Calculated properties

Ba2PCl (space group R-3m) by LDA -> length of lattice vector a 4.556 Å, cell parameter along the c axis 21.87 Å [experiment: a = 4.631, c = 22.71 Å (diffraction)]
gamma′-NbCo3 by PBEsol -> length of lattice vector a 3.590 Å, calculated density 9.676 g cm⁻³, average nearest-neighbor distance ⟨dNN⟩ 2.539 Å, minimum interatomic distance 2.539 Å